Si4 Ta1 Zr5 [P4/m] | PBEsol | ρ(300 K): 21.8 μΩ-cm
Al1 Pd1 Y4 Zn2 [R-3m] | r²SCAN | ρ(300 K): 42.6 μΩ-cm
ThCr2Si2-type BaRh₂As₂ [I4/mmm] | PBEsol | ρ(300 K): 35.1 μΩ-cm
Pt1 Si2 [Cmce], constrained to the NiSi₂ lattice | r²SCAN | ρ(300 K): 20.2 μΩ-cm
Sr4ZnAl [P4/mmm] | PBEsol | ρ(300 K): 36.1 μΩ-cm
Ca5 Mg1 [P4/mmm] | PBEsol | ρ(300 K): 16.2 μΩ-cm
Ta2 V3 W1 [R-3m] | r²SCAN | ρ(300 K): 13.2 μΩ-cm
Zr2SbP [P63/mmc] | r²SCAN | ρ(300 K): 30.6 μΩ-cm
Ir3 Ru3 W2 [P-6m2] | PBEsol | ρ(300 K): 10.9 μΩ-cm
CuPd [P3m1], on the lattice of RhPd | PBEsol | ρ(300 K): 4.7 μΩ-cm; vs expt.: unstrained CuPd (Pm-3m): resistivity 5.48 μΩ cm (polycrystal, 295 K, resistometry)
Al4 N2 P1 Sb1 [Pm] | PBEsol (remark: doubtful) | ρ(300 K): 92.8 μΩ-cm
Au2 Ga1 Ti3 [P4/mmm], constrained to the Ti₃Pt₂Ga lattice | r²SCAN | ρ(300 K): 21.9 μΩ-cm
Al1 Cu1 Pt2 [P4/mmm] | PBEsol | ρ(300 K): 11.4 μΩ-cm
Ag1 Ni2 Si1 [I4/mcm] | PBEsol | ρ(300 K): 16.0 μΩ-cm
Ag3 In1 [Pmmm] | PBEsol | ρ(300 K): 5.4 μΩ-cm
Ba1 Cu2 Ni3 [P6/mmm] | r²SCAN | ρ(300 K): 23.4 μΩ-cm